Simulation summary

laitakarite (Bi4Se3), +1.6% biaxial strain in the (0001) plane by PET-OMAD-S+D3(BJ) (machine-learned potential) -> cell volume per atom 28.2 Å3/atom; vs lab value: unstrained Bi4Se3 (R-3m): volume = 30.08 Å³/atom (diffraction)
Ba2SnTiO6 [P4/mmm] by AM05 -> cell volume per atom 13.4 Å3/atom
GeSi2N4 [Pm] by GFN1-xTB (tight binding) -> cell volume per atom 11.8 Å3/atom
Al4P2AsSb [Pmm2], at 2 GPa by GFN1-xTB (tight binding) -> cell volume per atom 21.6 Å3/atom
κ-Hf9W4Ni by PBE -> cell volume per atom 19.8 Å3/atom
Fe2Co2PdNi3 [Pmm2] by MACE-MPA-0 (machine-learned potential) -> cell volume per atom 11.9 Å3/atom
LiTaO3 [R-3c], at 8 GPa by PBEsol -> cell volume per atom 10.1 Å3/atom; vs lab value: LiTaO3 (R3c) at ambient pressure: volume = 10.57 Å³/atom (293 K, diffraction)
GeSiO4 [C2], +3% uniaxial strain along [001] by r2SCAN -> cell volume per atom 16.7 Å3/atom
Cr2RhB2 [Pnnm] by PBE -> cell volume per atom 9.7 Å3/atom
SbGaS2Te [Imm2] by PET-MAD-S 1.6 (machine-learned potential) -> cell volume per atom 31.2 Å3/atom
CdHgTe2 [P-4m2], at 1 GPa by Stillinger-Weber (force field) -> cell volume per atom 33.1 Å3/atom
FeVS2Se2 [P-6m2] by rVV10 -> cell volume per atom 18.6 Å3/atom
Fe5Co3Ni2 [Cmmm] by PBE -> cell volume per atom 11.5 Å3/atom
AlB3N2P2 [R3m], at 3 GPa by PBE -> cell volume per atom 10.0 Å3/atom
Cd3ZnSe3Te [P3m1] by PBEsol+D3(BJ) -> cell volume per atom 27.1 Å3/atom
Sc2InBN4 [P4/mmm] by SevenNet-0 (machine-learned potential) -> cell volume per atom 11.3 Å3/atom
B2 AgCd by r2SCAN -> cell volume per atom 18.7 Å3/atom; vs lab value: volume = 18.46 Å³/atom (diffraction)
Al by PBE -> cell volume per atom 16.3 Å3/atom; vs lab value: volume = 16.41 Å³/atom (diffraction)
RuRhAgAl [F-43m] by PBE -> cell volume per atom 14.8 Å3/atom
BaPbTi2O6 [P4/mmm] by SevenNet-0 (machine-learned potential) -> cell volume per atom 12.8 Å3/atom
bcc Fe by PBEsol -> cell volume per atom 10.8 Å3/atom; vs lab value: volume = 11.77 Å³/atom (300 K, diffraction)
ZrS2 [P21/c], -0.75% uniaxial strain along [001] by PBEsol -> cell volume per atom 19.8 Å3/atom
TiSi3C4 [P3m1] by PBEsol -> cell volume per atom 11.0 Å3/atom
CuAl5 [Pmmn] by EAM (force field) -> cell volume per atom 14.7 Å3/atom
Sc2Y3GaN6 [P4mm] by PBE -> cell volume per atom 13.1 Å3/atom
cubic BaSnO3 [Pm-3m] by PBEsol -> cell volume per atom 14.1 Å3/atom; vs lab value: volume = 13.87 Å³/atom (diffraction)
BiSbTe3 [R3m] by PET-OMat-S+D3(BJ) (machine-learned potential) -> cell volume per atom 32.9 Å3/atom
rock salt HfC [Fm-3m] by PBEsol -> cell volume per atom 12.3 Å3/atom
A15 V3Ir [Pm-3n] by SevenNet-0 (machine-learned potential) -> cell volume per atom 13.7 Å3/atom; vs lab value: volume = 13.70 Å³/atom (diffraction)
FePd [Pm-3m] by r2SCAN (remark: not the ground state) -> cell volume per atom 14.0 Å3/atom
Mo4SSeTe6 [P3m1], +1.5% uniaxial strain along [11-20] by rev-vdW-DF2 -> cell volume per atom 23.9 Å3/atom
Al3P2Sb [P3m1] by PET-OMAD-S+D3(BJ) (machine-learned potential) -> cell volume per atom 22.4 Å3/atom